Simulation summary

Within PET-OMAD-S (machine-learned potential), cubic CuRuSc2 [Fm-3m, no. 225] is found to have a volume per atom of 16.1 A^3/atom. Within r2SCAN, orthorhombic MgCd3O4 [Cmmm, no. 65] is found to have a volume per atom of 12.3 A^3/atom. Within r2SCAN, trigonal SnMg4SiO8 [P3m1, no. 156] (-2% uniaxial strain along [1-100]) is found to have a volume per atom of 11.1 A^3/atom. Within PBEsol, tetragonal NbSr2AlO6 [I4/mmm, no. 139] (P4/mmm order with 100% unlike pairs) is found to have a volume per atom of 11.7 A^3/atom. Mg2Pt2ZnIn [P-4m2] (at 8 GPa) was studied in LDA, where its volume per atom equals 17.8 A^3/atom. monoclinic Cd2FeSeTe2 [C2/m, no. 12] was studied in PBEsol (remark: doubtful: the cells may differ in a second way, such as a distortion that only some of them made, so their differences needn't come from the stated change), where its volume per atom equals 23.6 A^3/atom. Within AM05, HfNbF6 [I4/mmm] is found to have a volume per atom of 17.6 A^3/atom. Cd2Sn2AsSb3 [C2] was studied in r2SCAN, where its volume per atom equals 33.3 A^3/atom. Within PET-MAD-S 1.6 (machine-learned potential), tetragonal RaLi2GeSe4 [I-42m, no. 121] is found to have a volume per atom of 27.4 A^3/atom. Within PBEsol, LaHg2Cd [Fm-3m] is found to have a volume per atom of 24.3 A^3/atom. Zr2TiCrS8 [P-3m1] was studied in r2SCAN+rVV10, where its volume per atom equals 20.6 A^3/atom. NiAgPd2In2 [P3m1] was studied in HSE06, where its volume per atom equals 16.3 A^3/atom. Within PET-OMat-S (machine-learned potential), trigonal MoZrN2 [P3m1, no. 156] is found to have a volume per atom of 11.1 A^3/atom. 2H-cuprous chromite (+1.5% biaxial strain in the (0001) plane) was studied in rigid-ion Morse (force field), where its volume per atom equals 11.5 A^3/atom. Measurements on unstrained CuCrO2 (P63/mmc) find a volume of 10.92 Å³/atom (diffraction). NaYSn2O6 [P4/mmm] was studied in SevenNet-l3i5+D3(BJ) (machine-learned potential), where its volume per atom equals 13.0 A^3/atom. In2Al2B3N7 [Imm2] was studied in PBEsol, where its volume per atom equals 9.4 A^3/atom. Within rVV10, monoclinic C6H4N2S4 [P2_1/c, no. 14] is found to have a volume per atom of 12.9 A^3/atom. When it is measured, the volume is 14.06 Å³/atom (291 K, diffraction). Within PET-OMat-S (machine-learned potential), orthorhombic ZnHgMg2SeTe3 [Amm2, no. 38] is found to have a volume per atom of 31.9 A^3/atom. Ti3Cu [Pm-3m] (-0.5% biaxial strain in the (110) plane) was studied in SevenNet-0 (machine-learned potential), where its volume per atom equals 15.6 A^3/atom. Experiment gives unstrained Ti3Cu (P4/mmm) a volume of 15.53 Å³/atom (diffraction). monoclinic C6Br3I3 [C2/c, no. 15] was studied in SevenNet-l3i5+D3(BJ) (machine-learned potential), where its volume per atom equals 25.0 A^3/atom. Within PBEsol, Ni4InSn2Sb [Pmm2] is found to have a volume per atom of 16.0 A^3/atom. Within r2SCAN, Ti2CSn MAX phase is found to have a volume per atom of 14.9 A^3/atom. tetragonal CoTa2 [I4/mcm, no. 140] (+1% biaxial strain in the (110) plane) was studied in PBEsol, where its volume per atom equals 15.2 A^3/atom. Experimentally, unstrained CoTa2 (I4/mcm) has a volume of 15.49 Å³/atom (diffraction). Ca2MoO5 [C2] (-1.5% biaxial strain in the (001) plane) was studied in HSE06, where its volume per atom equals 14.9 A^3/atom.